Calculated properties

DFT (PBEsol) predicts that Hf5Al2C3 (hafnium aluminum carbide) (space group R-3m) has a density of states within about 0.4 eV of the Fermi level of 0.287 states/eV per atom.

rSCAN gives a (110) slab of 3C-SiC (space group F-43m) (6.2 Å film with H-terminated surfaces) an ionization energy of 5.42 eV.

DFT (PBE) predicts that SnGe (space group F-43m) has a volume of 30.5 Å³/atom.

DFT (PBE) predicts that a neutral Ca vacancy in CaMgH4 (space group P21/m) (24-atom cell, from the pure elements) has a defect formation energy of 3.31 eV.

PET-OMAD-S (machine-learned potential) gives a (001) slab of Ta2NbC3 (tantalum niobium carbide) (space group I4/mmm) (13.3 Å slab) a surface energy of 1.55 J/m2.

DFT (PBEsol) gives C3Si (space group P-4m2) (with +1% equibiaxial strain applied parallel to (001)) a lattice constant a of 2.810 Å and a lattice constant c of 4.083 Å.

DFT (PBE) predicts that ordered Al0.5In0.5GaS3 (space group R3) has a mean electron mass of 0.09 m_e.

DFT (PBEsol) gives a (001) slab of lacunar spinel Ta4GaSe8 (10.3 Å slab) a surface energy of 0.42 J/m2.

DFT (PBEsol) gives the (100) surface of WMoSi4 (space group C2/m) (15.6 Å film) a work function of 4.50 eV.

LDA (VWN) gives a (111) slab of Co3Fe intermetallic (space group Pm-3m) (4.0 Å slab) a density of states within about 0.2 eV of the Fermi level of 1.387 states/eV per atom, a spin polarisation near the Fermi level of -65.65 % and a largest spin moment on one atom of 2.620 μB.

SCAN predicts that the (010) surface of Ga3PSb2 (space group Imm2) (12.7 Å film) (remark: doubtful: it includes the strain energy of another functional's geometry) has a surface energy of 0.59 J/m2.

DFT (LDA) predicts that a 2D slab of Tl2O (thallium oxide) has an ionization energy of 4.94 eV.

DFT (r2SCAN) gives the (001) surface of α-cristobalite SiO2 (space group P41212) (8.9 Å film) an ionization energy of 8.35 eV. Experiment gives SiO2 (amorphous) an ionisation energy of 9.4 eV.

DFT (r2SCAN) predicts that the (001) surface of tetragonal Mn2As (space group P4/nmm) (12.6 Å film) (remark: doubtful: it includes the strain energy of another functional's geometry) has a surface energy of 0.86 J/m2.

DFT (PBE) gives MoCr2Si6 (molybdenum chromium silicide) (space group C222) a lattice constant a of 4.510 Å, a lattice constant b of 7.765 Å and a lattice constant c of 6.450 Å.

DFT (PBEsol) gives a (100) slab of Ga3PAs2 (space group Pmn2_1) (5.9 Å slab) a surface energy of 0.79 J/m2.

MACE-MPA-0 (machine-learned potential) gives a neutral phosphorus monovacancy (V_{P}) in K4ZnP2 (potassium zinc phosphide) (space group R-3m) (28-atom cell, chemical potentials of the pure elements) a defect formation energy of 2.34 eV.

MACE-MPA-0 (machine-learned potential) gives MoSiC2 (space group P63mc) an elastic constant C44 of 72.66 GPa, a Poisson's ratio (Hill average) of 0.274, a longitudinal speed of sound in a polycrystal of 7.353 km/s, a transverse speed of sound in a polycrystal of 4.101 km/s and an elastic Debye temperature of 599.8 K.

DFT (LDA) predicts that the (001) surface of Cu2Al3 (space group Immm) (6.9 Å film) (remark: doubtful: it includes the strain energy of another functional's geometry) has a surface energy of 1.08 J/m2.

DFT (PBEsol) predicts that HfSiC2 (space group R3m) (remark: doubtful) has a mean electronic relative permittivity of 12.32 and a long-wavelength refractive index (mean over directions) of 3.510.

DFT (PBE) predicts that a (110) slab of ordered Mg0.5Zn0.5Te (space group Pmc2_1) (7.8 Å slab) has a surface energy of 0.23 J/m2.

DFT (r2SCAN) gives a (101) slab of SrFe2As2 (strontium iron arsenide) (space group I4/mmm) (7.4 Å slab) (remark: doubtful: it includes the strain energy of another functional's geometry) a surface energy of 1.40 J/m2.

DFT (PBEsol) predicts that TiNbGe4 (titanium niobium germanide) (space group F222) has a calculated band gap of 0.00 eV.

DFT (LDA) predicts that CoC2N2S2 (space group C2/m) has a largest spin moment on one atom of 0.759 μB. Experimentally, CoC2N2S2 (C2/m) has an ordered moment of 3.018 μB (for Co, 1.5 K, powder neutron diffraction).